DFT results

1. calcite-type BGaO3: PBEsol+U (remark: doubtful) harmonic mean of the directional hole effective masses 1.367 mₑ
2. ClLuPSc [No. 160]: SevenNet-0 (machine-learned potential) compression modulus 39 GPa
3. MoWS4 [P-6m2]: optB88-vdW V/N 18.5 Å³/atom
4. MoN3Ti2 [No. 71], at 8 GPa: PBE DOS within ~0.2 eV of EF 0.460 states/eV per atom
5. anatase HfO2, -0.5% biaxial strain in the (001) plane: vdW-DF V/N 14.5 Å³/atom; vs lab value: unstrained HfO2 (P21/c): volume = 11.53 Å³/atom (diffraction)
6. NbW3S8 [Pmm2]: rev-vdW-DF2 V/N 18.2 Å³/atom
7. ordered Hf0.5Ti0.5Si2 [No. 38]: PBE (remark: doubtful: it includes the strain energy of another functional's geometry) ΔEf -0.56 eV atom⁻¹
8. NbCrB7C [Pm]: PBEsol DOS within ~0.2 eV of EF 0.137 states/eV per atom
9. CuFe5Se6 [P-3m1]: SevenNet-l3i5 (machine-learned potential) elastic constant C44 10.90 GPa
10. cubic BaO3Sn [No. 221], +0.75% uniaxial strain along [110]: rigid-ion Morse (force field) (remark: without LO-TO splitting) highest optical phonon frequency at Γ 669 cm⁻¹; vs lab value: BaO3Sn (cubic perovskite, Pm-3m): highest zone-centre phonon = 723 cm⁻¹ (single crystal, LO3 mode, flux-grown, far-IR spectroscopy)
11. ordered CdS0.8Se0.2 [No. 8]: PET-OMAD-S (machine-learned potential) ΔEf -0.62 eV atom⁻¹
12. Cs2GaInSe4 [No. 121]: PBEsol (remark: without LO-TO splitting) highest optical phonon frequency at Γ 249 cm⁻¹
13. zincblende CSi, -2.4% uniaxial strain along [001]: LDA average electron effective mass 0.30 mₑ; vs lab value: unstrained CSi (zincblende, F-43m): electron mass = 0.31 m_e
14. demicheleite-(Cl) (BiSCl) [Pnma], +1% biaxial strain in the (001) plane, other dimensions held: SevenNet-0+D3(BJ) (machine-learned potential) ΔE vs. the undeformed cell 0.956 meV atom⁻¹, half-trace of the in-plane stress tensor (compression negative) 0.579 GPa
15. F6O4PbZr3 [No. 225]: AM05 computed bandgap energy 2.81 eV
16. AgCuNiSn [No. 160], at 20 GPa: MACE-MPA-0 (machine-learned potential) V/N 13.7 Å³/atom
17. ordered AlP0.5As0.5 [No. 160]: HSE06 computed minimum direct energy gap 2.912 eV
18. Al4NiTi [No. 38]: MEAM (force field) V/N 15.0 Å³/atom
19. Mo2SSe2Te [Cm], at 2 GPa: PBE+D3(BJ) V/N 19.4 Å³/atom
20. ordered Bi2S1.5Te1.5 [No. 8]: PET-OMat-S+D3(BJ) (machine-learned potential) V/N 29.4 Å³/atom
21. Sn4Se3S [Pm-3m]: r2SCAN min. optical phonon freq. at Γ (imag. as negative) -103.2 cm⁻¹
22. Al2GaN3 [No. 8], Cm order with 50% unlike pairs: HSE06@PBE computed bandgap energy 4.50 eV; vs lab value: Al2GaN3 (alloy, P63mc): band gap = 4.87 eV (film, optical transmittance and reflectance)
23. Ca2O6TiZr [No. 123], at 4 GPa: PBEsol average electron effective mass 0.56 mₑ
24. VWN2 [R-3m], on the lattice of TiWN2: PBE ⟨dNN⟩ 2.129 Å, mean distance d_avg of the 6 nearest atoms from the V site 2.108 Å
25. Cd2Ge2S3Te [Pmmm]: r2SCAN V/N 22.0 Å³/atom
26. Al4Ni2W3 [No. 21]: PBE DOS within ~0.2 eV of EF 0.740 states/eV per atom
27. Pt3Sn2Zn3 [No. 25], +2% uniaxial strain along [100]: PBEsol computed bandgap energy 0.00 eV
28. AlB3N3P [Cm]: LDA DOS within ~0.4 eV of EF 0.117 states/eV per atom
29. WMo3SeTe7 [Pm]: PET-MAD-S 1.6 (machine-learned potential) (remark: doubtful: it includes the strain energy of another functional's geometry) ΔEf -0.28 eV atom⁻¹
30. Ba4GaO8Ta [No. 12], +3.6% uniaxial strain along [100]: HSE06@PBE computed bandgap energy 4.97 eV
31. In3GaPAs3 [Pm], -1.2% biaxial strain in the (100) plane: PBEsol ΔE vs. the undeformed cell 2.116 meV atom⁻¹, half-trace of the in-plane stress tensor (compression negative) -1.065 GPa
32. GaN [No. 187]: SCAN DOS within ~0.2 eV of EF 0.188 states/eV per atom, average Fermi velocity 5.182 10⁵ m/s, total energy per atom referenced to the wurtzite (B4) structure 1002 meV atom⁻¹